Simulation summary

Compound & Symmetry & System & Theory & Remark & Result & observed \\
\hline
YCuZnGe2 & I4mm & - & PET-OMat-S (machine-learned potential) & - & heat of formation -0.36 eV atom⁻¹ & - \\
Mg3Be2Se2Te3 & Imm2 & - & GGA-PBEsol & doubtful & harmonic mean of the directional hole effective masses 0.681 mₑ & - \\
MnNF & Pmn21 & at 2 GPa & PBEsol+U & - & calculated smallest valence-to-conduction band gap at the same k-point 0.636 eV & - \\
Sr3Al2O6 & I4/mmm & +2.4% biaxial strain in the (100) plane & LAK & - & calculated band gap 2.63 eV & unstrained Sr3Al2O6 (Pa-3): band gap = 6.3 eV \\
B27-titanium monoboride & - & ε_[100] = +3%, uniaxial & HSE06 hybrid DFT & - & average volume per atom 10.7 Å^3/atom & unstrained TiB (Pnma): volume = 10.67 Å³/atom (diffraction) \\
Pd5Cu3 & P4/mmm & on the lattice of Au5Cu3 & optB88-vdW & - & near-Fermi-level density of states (DOS, window half-width ≈ 0.2 eV) 1.228 states/eV per atom & - \\
RhNiCuAl & Pmmm & - & HSE06 hybrid DFT & - & calculated band gap 0.00 eV & - \\
LaCe2In2 & Imm2 & - & GGA-PBEsol & - & unit cell dimension a 4.668 Å; b lattice parameter 7.374 Å; c 8.304 Å; ρ$_{calc}$ 7.538 g/cc; mean distance to the closest neighbouring atom 2.944 Å; shortest La–neighbor distance in the first coordination shell 3.194 Å & - \\
Rb2Ag2HfSe4 & C222 & - & revTPSS & - & calculated smallest valence-to-conduction band gap at the same k-point 2.156 eV & - \\
triclinic tungsten thiotetrachloride & P$\bar{1}$ & - & rev-vdW-DF2 & doubtful & electron effective mass m* 3.25 mₑ & - \\
tetragonal CoNiIn$_{12}$ & I4/mmm & +1.5% isotropic strain within the (110) plane & r2SCAN meta-GGA & - & calculated band gap 0.00 eV & - \\
monoclinic Ti$_2$WCr$_2$Mo & C2/m & - & r2SCAN meta-GGA & - & mean Ti-site bond distance (CN = 16) 2.990 Å & - \\
rhombohedral Nb$_2$Co$_3$Zn$_2$ & R$\bar{3}$m & ferromagnetic & r2SCAN meta-GGA & - & magnetization M 0.16 Bohr magnetons per atom & - \\
tetragonal Co$_3$Ru$_2$ & P4/mmm & - & r2SCAN meta-GGA & - & polycrystalline transverse sound velocity 3.177 km s⁻¹; Debye temperature (elastic) 460.6 K & - \\
orthorhombic TaPb$_2$ & Fddd & - & GGA-PBEsol & - & average volume per atom 23.6 Å^3/atom & - \\
tetragonal Co$_3$Sn$_2$Pd$_2$Ni & P$\bar{4}$m2 & - & MACE-MPA-0 (machine-learned potential) & doubtful: it relaxed to a cell whose proportions differ from the given one's by over 8% & bulk modulus B 137 GPa & - \\